{"formula": "Na6ZnSe3S", "sg": "P6_3mc", "xc": "r2SCAN", "harmonic mean of the directional hole effective masses [mₑ]": 0.685, "mixing enthalpy with respect to P63mc Na6ZnSe4 and P63mc Na6ZnS4 [meV atom⁻¹]": 2.909}
{"formula": "Ge7C", "sg": "P-43m", "case": "Si substituting for C, 1 in 4", "xc": "PBE", "electronic density of states near the Fermi level (within about 0.4 eV) [states/eV per atom]": 0.082}
{"formula": "Fe5Ni", "sg": "Cmmm", "case": "(100)-oriented surface, 8.1 Å film", "xc": "PBE", "calculated energy gap [eV]": 0.00}
{"formula": "HfWN2", "sg": "P-6m2", "xc": "PBE", "bulk modulus [GPa]": 300}
{"formula": "Hf4S5ClSe2", "sg": "P3m1", "case": "far pair", "xc": "r2SCAN+D3(BJ)", "a [Å]": 7.270, "c [Å]": 12.02, "shortest Cl–Cl distance [Å]": 5.892}
{"formula": "cadmium chloride", "sg": "R-3m", "case": "ultrathin sheet, 2 layers", "xc": "MACE-MPA-0+D3(BJ) (machine-learned potential)", "energy of cleavage [J/m²]": 0.21}
{"formula": "wurtzite MgSe", "sg": "P63mc", "case": "(11-20) surface, 10.6 Å film", "xc": "revTPSS", "EA [eV]": 3.14}
{"formula": "BaMn2P2", "sg": "I4/mmm", "case": "selenium replacing phosphorus (Se_P), 1 in 10", "xc": "LDA", "remark": "doubtful: it includes the strain energy of another functional's geometry", "substitution energy [eV]": 0.30}
{"formula": "Pt3NiAl6", "sg": "P3m1", "case": "gold replacing platinum (Au_Pt) (site 2 of 3), 1 in 9", "xc": "PBEsol", "a [Å]": 4.169, "c [Å]": 10.25, "mean dopant–neighbour distance over the 11 closest atoms [Å]": 2.743, "volume change per atom [%]": 0.698}
{"formula": "HfNb2CN2", "sg": "P-3m1", "xc": "PBE", "electronic density of states near the Fermi level (within about 0.4 eV) [states/eV per atom]": 0.356}
{"formula": "B2NAs", "sg": "P3m1", "xc": "PBE", "electronic density of states near the Fermi level (within about 0.4 eV) [states/eV per atom]": 0.047}
{"formula": "GaAl3N4", "sg": "Cm", "xc": "PBEsol", "calculated maximum gap around the Fermi energy [eV]": 3.464, "calculated gap between the highest occupied and lowest unoccupied levels [eV]": 3.464, "observed": "Al0.75Ga0.25N (alloy, wurtzite, P63mc): band gap 5.25 eV (film, 300 K, deep-UV photoluminescence)"}